Calculated properties

| crystal | symmetry | case | method | remark | ionization potential [eV] | experimental value |
|---|---|---|---|---|---|---|
| WSSe | R3m, no. 160 | atomically thin sheet, number of layers: 2 | revPBE | doubtful | 4.09 | - |
| alpha-NaFeO2-type potassium bismuth disulfide | - | (10-10) face, film thickness 7.2 Å | DFT-r2SCAN | - | 4.51 | - |
| zinc blende hafnium(IV) carbide | - | (1 1 0) face, film thickness 3.5 Å | DFT-PBEsol | - | 3.82 | - |
| CuPt-ordered Ga2AsSb | R3m | (11-20) surface, 10.4 Å film | DFT-r2SCAN | - | 4.89 | - |
| CsLuS2 | R-3m, no. 166 | (11-20) face, film thickness 8.1 Å | HSE06@PBE | - | 4.93 | - |
| wurtzite AlN | P63mc | (10-10) surface, 13.5 Å film | DFT-PBEsol | - | 5.73 | AlN (P63mc): ionisation energy = 9.5 eV (air-exposed epitaxial film, unchanged after sputter and anneal, synchrotron ARUPS) |
| In6Te2Se3S | Cm, no. 8 | atomically thin sheet, 1L | revPBE+D3(BJ) | - | 5.71 | - |
| Sr2HfSnO6 | I4/m | (100) surface, 8.7 Å film | DFT-PBE | - | 5.93 | - |
| WMoS4 | Cm | sheet, 2 layers | PBE0@PBE | doubtful | 5.94 | - |
| HfZr2SnS8 | Cm, no. 8 | atomically thin sheet, number of layers: 2 | r²SCAN+rVV10 | - | 6.85 | - |
| ordered AlP0.5As0.5 | R3m, no. 160 | (11-20) face, film thickness 7.9 Å | PBE0@PBE | - | 6.33 | - |
| α-germanium(II) selenide | - | atomically thin sheet, 1L | RPBE | - | 4.43 | GeSe (orthorhombic layered, Pnma): ionisation energy = 5.48 eV (XPS) |
| As2Se2S | - | atomically thin sheet | DFT-PBEsol | - | 5.32 | - |
| PbCdSSe | P63mc, no. 186 | (10-10) face, film thickness 3.6 Å | DFT-r2SCAN | - | 5.28 | - |
| wurtzite InN | P63mc | (11-20) surface, 3.6 Å film | DFT-PBE | - | 5.43 | - |
| α-quartz SiO2 | P3221 | (0001) surface, 9.1 Å film | DFT (LDA) | - | 8.63 | SiO2 (amorphous): ionisation energy = 9.4 eV |